Crystal; Symmetry; Case; experimental value; Method; Cell volume per atom [Å³ per atom]
LiBaBi; P-62m; +2% uniaxial strain along [0001]; -; DFT (PBE); 34.6
GePdPt3Si3; Pm; +0.8% biaxial strain in the (001) plane; -; PET-MAD-S 1.6 (machine-learned potential); 15.5
Hg4SSe3; P-43m; +1.2% biaxial strain in the (001) plane; -; PBE+D3(BJ); 29.0
As2InTl; P4/mmm; -; -; DFT (PBE); 26.4
As3GaIn2; Cm; -; -; DFT (PBEsol); 26.3
AlHf3SnZr3; R-3; -; -; DFT (PBEsol); 20.8
rock-salt indium(II) selenide; -; -; -; MACE-MPA-0 (machine-learned potential); 26.5
Co6FePt7; P4/mmm; -1% biaxial strain in the (001) plane; -; EAM (force field); 12.8
h-scandium(III) nitride; P63/mmc; -; ScN (Fm-3m): volume = 11.39 Å³/atom (diffraction); DFT (r2SCAN); 13.4
GeHf2O8Si; Pm; -; -; DFT (PBEsol); 10.5
GeO3Zr; Amm2; -; -; DFT (PBE); 14.5
C2Hf2N3Ti3; Imm2; +2% biaxial strain in the (001) plane; -; DFT (r2SCAN); 11.0